Computed values

hybrid DFT (HSE06) gives NiSi₂P₃ in Imm2 an average volume per atom of 17.1 Å³ per atom.
hybrid DFT (HSE06) predicts that PtAu₃ intermetallic in C2/m has an average volume per atom of 16.9 Å³ per atom.
hybrid DFT (HSE06) predicts that BaAg2SiSe3S in Cm has an average volume per atom of 25.7 Å³ per atom.
DFT (PBEsol) gives ZrMn₂Co₂Cu intermetallic in Imm2 (remark: not the ground state) an average volume per atom of 12.4 Å³ per atom.
In the lab, YTaO4 (P2/c) shows a volume of 12.22 Å³/atom (diffraction). PET-OMAD-S (machine-learned potential) gives yttrium tantalate in I4₁/amd an average volume per atom of 14.4 Å³ per atom.
DFT (PBEsol) predicts that the molybdenum ruthenium silicide MoRu₂Si in P4/mmm has an average volume per atom of 13.3 Å³ per atom.
PET-OMat-S (machine-learned potential) gives Co2AlSi2 in P-3m1 (+3% biaxial strain in the (0001) plane) an average volume per atom of 13.0 Å³ per atom.
hybrid DFT (HSE06) predicts that K₂RbNaOI₂ in I4mm has an average volume per atom of 35.1 Å³ per atom.
DFT (PBEsol) predicts that GaAl2P3 in C2221 has an average volume per atom of 20.4 Å³ per atom.
DFT (PBEsol) predicts that ordered Sn₀.₅Ge₀.₅ in P3̄m1 (+0.8% biaxial strain parallel to (0001)) has an average volume per atom of 29.1 Å³ per atom.
N12 predicts that Zr₂GeTiO₈ in I4̄ has an average volume per atom of 10.4 Å³ per atom.
DFT (PBEsol) predicts that the mercury scandium gold silicide HgScAu₂Si₂ in P6̄m2 has an average volume per atom of 17.9 Å³ per atom.
PET-OMAD-S+D3(BJ) (machine-learned potential) gives HRhS₂ in Pmn2₁ (+2% biaxial strain parallel to (010)) (remark: doubtful: it relaxed to a cell whose proportions differ from the given one's by over 8%) an average volume per atom of 14.6 Å³ per atom.
TM predicts that the zirconium gold germanide ZrAuGe₂ in P4/mmm has an average volume per atom of 17.4 Å³ per atom.
SevenNet-l3i5 (machine-learned potential) gives ordered Sn₀.₅Si₀.₅O₂ in Cmmm (-3% biaxial strain parallel to (001)) an average volume per atom of 9.8 Å³ per atom.
DFT (r2SCAN) gives La₂PdCuZn₄ intermetallic in Amm2 an average volume per atom of 19.5 Å³ per atom.
DFT (r2SCAN) gives the scandium copper gallium oxide ScCu₂GaO₄ in P3̄m1 (+0.75% biaxial strain parallel to (0001)) an average volume per atom of 12.0 Å³ per atom.
DFT (PBEsol) gives WFe2Ni in I4/mmm an average volume per atom of 11.6 Å³ per atom.
SevenNet-0+D3(BJ) (machine-learned potential) gives GaCa₂SbO₆ in C2/m an average volume per atom of 11.7 Å³ per atom.
OFR2 gives ZrNi₅ intermetallic in Cmmm (ε_[010] = +1.6%, uniaxial) an average volume per atom of 12.0 Å³ per atom.
PET-MAD-S 1.6 (machine-learned potential) gives Rb2KNa3F6 in C2 an average volume per atom of 17.2 Å³ per atom.
DFT (r2SCAN) predicts that V₂W₂CN₃ in Pm has an average volume per atom of 9.6 Å³ per atom.
HISS gives the titanium gold nitride Ti₃AuN in Pm3̄m (+3% biaxial strain parallel to (001)) (remark: doubtful) an average volume per atom of 14.2 Å³ per atom.
DFT (PBEsol) predicts that MgLaZn₂In intermetallic in F222 has an average volume per atom of 21.8 Å³ per atom.